Computed values

Calculations on AuAg2K3As2 (P2_1/m) with PBEsol+D3(BJ) (remark: doubtful: it includes the strain energy of another functional's geometry) yield a formation enthalpy of -0.32 eV/atom.
With r2SCAN, we obtain for In3Ni2Mn (P4/mmm) (at 1.5 GPa) a net magnetization of 0.00 Bohr magnetons per atom.
With AM05, we obtain for BiIn5Ag2Ni2 (P3m1) (-1.5% biaxial strain in the (0001) plane) a DOS near E_F (about ±0.2 eV) of 0.471 states/eV per atom.
With PET-OMat-S (machine-learned potential), we obtain for Nb3ZrBi2P2 (P3m1) a formation enthalpy of -0.51 eV/atom.
Calculations on SrSi6 (P4/mmm) with r2SCAN yield a D_calc of 3.116 g/cm³, an average distance from each atom to its closest neighbor of 2.556 Å, an a of 3.930 Å, a cell parameter along the c axis of 8.836 Å and a mean first-shell distance at the Si site of 2.514 Å.
With LDA, we obtain for MnCo2Pt9 (P4/mmm) a net magnetization of 0.80 Bohr magnetons per atom.
With HSEsol, we obtain for NiCoCaGe2 (I-4m2) (-1% biaxial strain in the (001) plane) a calculated E_gap of 0.00 eV.
Calculations on Cu2YO4 (I4_1/a) with vdW-DF2 yield a net magnetization of 0.13 Bohr magnetons per atom.
Calculations on SrCaY4O8 (Amm2) (-2.4% biaxial strain in the (001) plane) with r2SCAN yield a longest Ca–neighbour distance in the first coordination sphere of 2.298 Å and an ε_zz (z normal to the (001) plane) of 1.659 %.
Calculations on CrSe (P63/mmc) with MS0 yield a DOS near E_F (about ±0.2 eV) of 0.367 states/eV per atom, a near-E_F spin polarization of 93.84 % and a highest spin magnetic moment among all atomic sites of 3.860 μB. Experimentally, CrSe (P63/mmc) has an ordered moment of 2.9 μB (powder, for Cr, in the basal plane, neutron diffraction).
With PBEsol+DMFT, we obtain for MnScGe (P-62m) a largest long-lived d-shell local moment in the paramagnetic state of 3.165 μB and a largest instantaneous d-shell magnetic moment of 3.404 μB.
Calculations on Ca2Si3O8 (C2/m) with DD-RSH-CAM yield a calculated smallest direct gap of 8.611 eV.